Formula & Symmetry & System & Functional & Remark & Result & experimental value \\
\hline
Ba₂ZnMoO₆ & Fm3̄m & -2.25% equibiaxial strain in (001), other strain components zero & HSE06@PBE & - & calculated smallest direct gap 4.283 eV & - \\
Zr₄CdAlC₂ & P6̄m2 & - & DFT (PBEsol) & doubtful: it includes the strain energy of another functional's geometry & energy of formation -0.7 eV/atom & - \\
Bi2O3 & Fd-3m & - & DFT-LDA & - & bulk modulus 54 GPa & Bi2O3 (alpha, monoclinic, P21/c): bulk modulus = 85.4 GPa (powder, 300 K, high-pressure synchrotron XRD) \\
ordered Cd₀.₅Zn₀.₅O & P3m1 & - & DFT-LDA & without LO-TO splitting & top optical phonon 561 cm-1 & - \\
Mn2CoCuSb2 & P-4m2 & -1.5% biaxial strain in the (100) plane & DFT (PBEsol) & - & density of states within about 0.2 eV of the Fermi level 0.291 states/eV per atom; spin polarisation near the Fermi level 81.14 %; largest spin moment on one atom 3.572 μB; energy relative to the unstrained cell 4.818 meV/atom; mean in-plane stress, positive in tension -3.063 GPa & - \\
CaHgIn₁₀ & P6/mmm & - & DFT (PBE) & - & density of states within about 0.4 eV of the Fermi level 0.516 states/eV per atom & - \\
rock-salt YN & - & - & PET-OMat-S (machine-learned potential) & - & shear modulus (Hill average) 118.7 GPa; Young's modulus (Hill average) 283.2 GPa; elastic constant C11 304.8 GPa; elastic constant C12 78.02 GPa; elastic constant C44 122.4 GPa; Poisson's ratio (Hill average) 0.193 & - \\
InBAsSb & R3m & - & PET-MAD-S 1.6 (machine-learned potential) & without LO-TO splitting & top optical phonon 645 cm-1 & - \\
L10 FePt & - & - & DFT (PBE) & - & net moment 1.6 μB/atom & net moment = 1.7 μB/atom \\
NbWSSe₃ & P3m1 & under biaxial strain of +2% in the (0001) plane & GFN1-xTB (tight binding) & - & volume 18 Å³/atom & - \\
Pd4GeSi & Pmmn & at 6 GPa & DFT (PBEsol) & - & density of states within about 0.4 eV of the Fermi level 0.436 states/eV per atom & - \\
2H-Ge & - & - & DFT (r2SCAN) & without LO-TO splitting & top optical phonon 300 cm-1 & highest zone-centre phonon = 299 cm⁻¹ (4-layer polytype, powder, Raman) \\
Hf2Ni2Sn & P4/mbm & +0.5% uniaxial strain along [001] & DFT (PBE) & - & volume 17 Å³/atom & - \\
Li2NbOsO6 & R3 & +2.4% biaxial strain in the (0001) plane & DFT-LDA & - & volume 10 Å³/atom & - \\
tetragonal BaTiO3 & P4mm & - & DFT (PBEsol) & - & energy relative to the R3m structure 1.31 meV/atom & - \\
NbTi₃O₈ & P2/m & +4.5% shear deformation between [010] and [001] & RPBE & doubtful & density of states within about 0.4 eV of the Fermi level 0.340 states/eV per atom & - \\
AlScO₃ & Pm3̄m & - & DFT (PBE) & without LO-TO splitting & top optical phonon 837 cm-1 & - \\
YScN2 & P4/mmm & +2% uniaxial strain along [110] & vdW-DF2 & - & volume 14 Å³/atom & - \\
ZnI₂O₆ & P2₁ & under biaxial strain of +0.75% in the (001) plane & DFT (PBEsol) & - & energy relative to the unstrained cell 0.131 meV/atom; mean in-plane stress, positive in tension 0.447 GPa & - \\
Ag & Fm-3m & - & revPBE & - & bulk modulus 82 GPa & bulk modulus = 101 GPa \\
MgAl₄SnN₆ & Cm & - & PET-OMAD-S (machine-learned potential) & without LO-TO splitting & top optical phonon 737 cm-1 & - \\
PtAg4 & Im-3m & on the lattice of PtHg4 & DFT (PBEsol) & - & density of states within about 0.2 eV of the Fermi level 0.285 states/eV per atom & - \\
InSbSeTe2 & - & sheet & DFT (PBE) & doubtful & electron affinity 4.4 eV & - \\
Cd2SSe & Pm & - & BLYP & - & volume 30 Å³/atom & - \\